Cu2USi2 (No. 139) | optB88-vdW+SOC | density of states within about 0.4 eV of the Fermi level 1.186 states/eV per atom | largest spin moment on one atom 1.800 μB | largest orbital moment on one atom, in size 2.184 μB; vs measured: ordered moment 2 μB (for U, neutron powder diffraction)
Pb7SiC4 (No. 156), external pressure of 8 GPa | r²SCAN+rVV10 | density of states within about 0.4 eV of the Fermi level 0.297 states/eV per atom
SnGa4Sb2Te (No. 8) | HSE | density of states within about 0.4 eV of the Fermi level 0.056 states/eV per atom
Sc3SbTe2 (No. 15) | r²SCAN | density of states within about 0.4 eV of the Fermi level 0.632 states/eV per atom | energy relative to the Immm order -0.897 meV/atom